Computed values

compound  symmetry  functional  remark  result  experimental value
BaZr(BO3)2  R-3c  HSE06  -  calculated smallest direct gap 6.15 eV; ρ 4.36 g/cm^3; ΔE vs. competing phases -26 meV atom⁻¹  -
wurtzite CdO  -  r2SCAN  -  calculated smallest direct gap 0.16 eV  CdO (cubic, Fm-3m): smallest direct gap = 2.27 eV
Ba2O13Y2Zn8  Cm  HSE06  -  calculated smallest direct gap 3.21 eV; calculated band gap including spin-orbit coupling 3.21 eV  -
NaPrTe2  Fd-3m  HSE06  4f levels left out  calculated smallest direct gap 1.63 eV  -
Aurivillius-phase Bi2La2O12Ti3  -  HSE06  -  calculated smallest direct gap 3.82 eV  -
HfO4Sn  P2/c  PBE0  -  calculated smallest direct gap 6.05 eV; ρ 8.29 g/cm^3; ΔE vs. competing phases 28 meV atom⁻¹  -
Li7Cu2N3  R-3m  HSE06  -  calculated smallest direct gap 1.68 eV  -
La4O9Sr3  Cc  HSE06  -  calculated smallest direct gap 5.36 eV; calculated band gap including spin-orbit coupling 5.33 eV; ρ 6.14 g/cm^3; ΔE vs. competing phases 59 meV atom⁻¹  -
NiO3Te  Pnma  HSE06  -  calculated smallest direct gap 3.83 eV; ρ 6.68 g/cm^3; ΔE vs. competing phases 58 meV atom⁻¹  -
Ba2InSbSe5  Cmc21  HSE06  -  calculated smallest direct gap 2.06 eV; ρ 5.49 g/cm^3; ΔE vs. competing phases 3 meV atom⁻¹  Ba2InSbSe5 (orthorhombic): density = 5.65 g/cm³ (153 K, calculated from X-ray cell)
Dy3O3Sb  C2/m  r2SCAN0  4f levels left out  calculated smallest direct gap 2.28 eV  -
MgTa2N4  Cmcm  HSE06  -  calculated smallest direct gap 1.91 eV; calculated band gap including spin-orbit coupling 1.32 eV; ρ 9.50 g/cm^3; ΔE vs. competing phases 100 meV atom⁻¹  -
As2KNbO8  P21/c  HSE06  -  calculated smallest direct gap 5.31 eV  -
S3Sb4Te3  Pmc21  HSE06+D3  -  calculated smallest direct gap 1.31 eV; calculated band gap including spin-orbit coupling 1.07 eV; ρ 5.78 g/cm^3; ΔE vs. competing phases 48 meV atom⁻¹  -
sulfospurrite (Ca5O12SSi2)  -  HSE06  -  calculated smallest direct gap 6.22 eV  -
Dy3GaS6  Cmc21  HSE06  4f levels left out  calculated smallest direct gap 3.04 eV; calculated band gap including spin-orbit coupling 2.98 eV  band gap = 2.8 eV (powder, optical absorption edge)
BaYCuS3  Cmcm  r2SCANh  -  calculated smallest direct gap 2.27 eV; calculated band gap including spin-orbit coupling 2.05 eV; ρ 4.62 g/cm^3; ΔE vs. competing phases -58 meV atom⁻¹  -
BaSn(BO3)2  R-3  HSE06  -  calculated smallest direct gap 6.02 eV; calculated band gap including spin-orbit coupling 5.73 eV; ρ 4.81 g/cm^3; ΔE vs. competing phases -17 meV atom⁻¹  -
pyrochlore Y2Hf2O7  Fd-3m  HSE06  -  calculated smallest direct gap 4.80 eV; ρ 7.53 g/cm^3; ΔE vs. competing phases 38 meV atom⁻¹  -
NaPrO2  I41/amd  HSE06  4f levels left out  calculated smallest direct gap 4.80 eV; calculated band gap including spin-orbit coupling 4.70 eV  -
Al3As2CuSe2  P-4m2  HSE06  -  calculated smallest direct gap 2.05 eV; calculated band gap including spin-orbit coupling 1.99 eV; ρ 4.19 g/cm^3; ΔE vs. competing phases 11 meV atom⁻¹  -
Al2CNOSc  R-3m  HSE06  -  calculated smallest direct gap 1.98 eV; ρ 3.52 g/cm^3; ΔE vs. competing phases 21 meV atom⁻¹  -
HgZnSe2  R3m  r2SCAN+rVV10  -  calculated smallest direct gap 0.23 eV  -
scheelite-type BaO4W  I41/a  r2SCAN  -  calculated smallest direct gap 5.29 eV  -
O6SbTiY  P312  HSE06  -  calculated smallest direct gap 4.79 eV; calculated band gap including spin-orbit coupling 4.64 eV  -
Ge3O8Zn2  P4332  HSE06  -  calculated smallest direct gap 4.64 eV; ρ 5.68 g/cm^3; ΔE vs. competing phases 7 meV atom⁻¹  density = 5.72 g/cm³ (ordered spinel, X-ray density)
Bi2O11Te4  C2/c  HSE06  -  calculated smallest direct gap 4.30 eV; calculated band gap including spin-orbit coupling 3.68 eV; ρ 6.67 g/cm^3; ΔE vs. competing phases 0 meV atom⁻¹  Bi2O11Te4 (chekhovichite, P21): density = 6.88 g/cm³ (measured specific gravity)
AsOYZn  P4/nmm  HSE06  -  calculated smallest direct gap 1.81 eV  band gap = 1.9 eV (optical)
LiSTl  P4/nmm  HSE06  -  calculated smallest direct gap 1.96 eV; calculated band gap including spin-orbit coupling 1.38 eV  -
GaGeO3  P-31m  r2SCANh  -  calculated smallest direct gap 4.03 eV; calculated band gap including spin-orbit coupling 3.92 eV; ρ 5.13 g/cm^3; ΔE vs. competing phases 46 meV atom⁻¹  -
Ba4O6Zr  R-3c  r2SCAN0  -  calculated smallest direct gap 5.52 eV; ρ 6.12 g/cm^3; ΔE vs. competing phases 57 meV atom⁻¹  -
CdMgSe4Zn2  I-4  HSE06  -  calculated smallest direct gap 2.47 eV  -